DFT results

Q: What does BEEF-vdW give for TiBrCl2 (space group P1)?
A: The volume per atom is 27.0 Å³ per atom.

Task: estimate the r²SCAN result for YAg5 (space group F-43m).
Answer: volume per atom 19.5 Å³ per atom

Task: estimate the HISS result for Zr6Ti4CuAg (space group I4/mmm).
Answer: volume per atom 20.0 Å³ per atom

Q: What does Stillinger-Weber (force field) give for HgCd2SSe2 (space group Cm)?
A: The volume per atom is 26.9 Å³ per atom.

Task: estimate the BEEF-vdW result for LaPtSb (space group P3m1).
Answer: volume per atom 26.0 Å³ per atom

Task: estimate the r²SCAN result for KHF2 (potassium hydrogen fluoride) (space group R-3m).
Answer: volume per atom 17.0 Å³ per atom
In experiments on KHF2 (I4/mcm), the volume is 13.68 Å³/atom (diffraction).

Task: estimate the r²SCAN+D3(BJ)-ATM result for VCuGa2 (space group P4/mmm).
Answer: volume per atom 13.2 Å³ per atom

Task: estimate the optB88-vdW result for ordered Sn0.25Ge0.25Si0.5O2 (space group Cmmm).
Answer: volume per atom 9.5 Å³ per atom

Q: What does optB86b-vdW give for 3R-molybdenum diselenide?
A: The volume per atom is 20.5 Å³ per atom.

Task: estimate the GFN1-xTB (tight binding) result for Sn2PbSi5 (space group P-42m) (-1.5% uniaxial deformation along [001]).
Answer: volume per atom 26.6 Å³ per atom

Q: What does PBEsol give for BaCu4As2 (space group Cmmm)?
A: The volume per atom is 17.7 Å³ per atom.
In the lab, BaCu4As2 (R-3m) shows a volume of 18.09 Å³/atom (diffraction).

Task: estimate the GFN1-xTB (tight binding) result for B2NP (space group I-42d) (at 6 gigapascals).
Answer: volume per atom 8.5 Å³ per atom

Q: What does HISS give for ordered Ba0.5Ca0.5AuAs0.75P0.25 (space group Cm) (at 1 gigapascals)?
A: The volume per atom is 23.8 Å³ per atom.

Task: estimate the r²SCAN+rVV10 result for chalcopyrite MgSiSb2.
Answer: volume per atom 29.9 Å³ per atom

Task: estimate the PBEsol result for Ba2SrAg (space group P4/mmm).
Answer: volume per atom 43.3 Å³ per atom

Task: estimate the PBEsol result for ordered In0.5Ga0.5N (space group Pmc2_1).
Answer: volume per atom 13.3 Å³ per atom

Q: What does AM05 give for ZrRuFeSi (space group F-43m)?
A: The volume per atom is 13.6 Å³ per atom.

Task: estimate the HSE06 result for LiZn2ScSe4 (space group I-42m) (at 0.5 GPa).
Answer: volume per atom 24.3 Å³ per atom

Task: estimate the PBEsol result for CsBiS2 (space group R3m).
Answer: volume per atom 29.6 Å³ per atom

Task: estimate the r²SCAN result for Ta2Si3C5 (space group P3m1) (-0.75% uniaxial deformation along [0001]).
Answer: volume per atom 11.8 Å³ per atom

Q: What does PBEsol give for SrSn2Se3 (space group P-3m1)?
A: The volume per atom is 27.9 Å³ per atom.

Task: estimate the HISS result for Ti3CuRh2 (space group P4/mmm).
Answer: volume per atom 14.4 Å³ per atom

Q: What does LAK give for CsCl-type iron monosilicide (-2% equibiaxial strain in (111))?
A: The volume per atom is 10.1 Å³ per atom.

Task: estimate the BEEF-vdW result for BaFeO3 (space group Pm-3m) (-2.25% equibiaxial strain in (001)).
Answer: volume per atom 12.3 Å³ per atom
Measurements on unstrained BaFeO3 (R3m) find a volume of 13.08 Å³/atom (293 K, diffraction).